Simulation summary

## ZrPtO4 in I41md
HSE06 results
calculated lowest direct bandgap: 2.768 eV

## strontium aluminate (SrAl2O4) in P21/m
SevenNet-0 (machine-learned potential) results
volume per atom: 11.4 Å3/atom
measured: SrAl2O4 (P21): volume 13.71 Å³/atom (diffraction)

## La2CuO2 in I4/mmm
r²SCAN results
crystallographic density Dx: 5.832 g/cm^3
average nearest-neighbour interatomic distance: 2.600 angstrom
unit-cell edge length a: 4.086 angstrom
c: 12.73 angstrom
mean distance between the copper site and the 22 closest atoms: 3.790 angstrom

## YScPdAg in Amm2
PET-OMat-S (machine-learned potential) results
bulk modulus: 76 GPa

## Mn4Al3Si in P4/mmm, (001) biaxial strain, ε∥ = +2.25%, ε⊥ = 0
MACE-MPA-0 (machine-learned potential) results
remark: doubtful: it relaxed to a cell whose proportions differ from the given one's by over 8%
strain energy: 10.68 meV/atom
average in-plane normal stress (+ tensile, − compressive): 5.605 GPa

## rhombohedral vanadium sesquioxide, -2% isotropic strain within the (11-20) plane
PBEsol results
volume per atom: 9.2 Å3/atom
measured: unstrained V2O3 (R-3c): volume 9.88 Å³/atom (diffraction)

## Zr2Pt2GaSb in I-42d
PBEsol results
lowest zone-center optical phonon frequency (negative if imaginary): 97.90 cm⁻¹

## GaAlNP in Cc
LDA results
volume per atom: 14.6 Å3/atom

## Sc3InO in Pmmm
r2SCAN-L results
volume per atom: 18.0 Å3/atom

## Ru2NiAl3 in P-3m1, +1.5% isotropic strain within the (0001) plane
HSE06 results
volume per atom: 12.9 Å3/atom

## NaAlPo2 in I4/mcm
PBEsol results
remark: doubtful
ε∞ (isotropic average): 10.78
mean long-wavelength refractive index: 3.283

## GaBP2 in P3m1, +2.4% isotropic strain within the (10-10) plane
PET-OMAD-S (machine-learned potential) results
volume per atom: 16.0 Å3/atom

## Ga2Al4N3As3 in Cm, +1.6% uniaxial strain along [100], other dimensions held
PET-MAD-S 1.6 (machine-learned potential) results
remark: doubtful: this method may have relaxed the cell to another structure than the given one
strain energy: -0.305 meV/atom
σ_uniaxial (tensile > 0): -1.937 GPa

## Al2SeSBr2 in P-1
r2SCAN+D3(BJ) results
remark: doubtful
harmonic mean of the directional hole effective masses: 1.159 m_0

## Ca3LaCd4Si4 in C2/m
MACE-MPA-0 (machine-learned potential) results
remark: doubtful: it relaxed to a cell whose proportions differ from the given one's by over 8%
ΔEf: -0.37 eV/atom

## B1 indium monoselenide, [001] axis strained uniaxially by +1%
PET-OMAD-S (machine-learned potential) results
volume per atom: 24.6 Å3/atom

## Ti2PdAl3 in R-3m
MACE-MPA-0 (machine-learned potential) results
bulk modulus: 128 GPa

## SrGeNb2O8 in C2/m
HSE12s results
volume per atom: 15.1 Å3/atom

## Ba3NF3 in P21/m
r²SCAN results
ΔEf: -2.88 eV/atom

## Y2Ga2AlAs5 in R3m
PBEsol results
remark: without LO-TO splitting
highest phonon wavenumber at q = 0 (without LO–TO splitting): 348 cm⁻¹

## TeSe2 in C2
rev-vdW-DF2 results
remark: doubtful: two programs disagree under rev-vdW-DF2
calculated E_gap: 0.37 eV

## SnZr3 in I4/mmm
r²SCAN results
volume per atom: 22.6 Å3/atom
measured: SnZr3 (Pm-3n): volume 22.31 Å³/atom (diffraction)

## Ta7Cr in Cmmm
PBEsol results
volume per atom: 16.9 Å3/atom

## TaNbWCu3 in Pm
SG4 results
volume per atom: 14.2 Å3/atom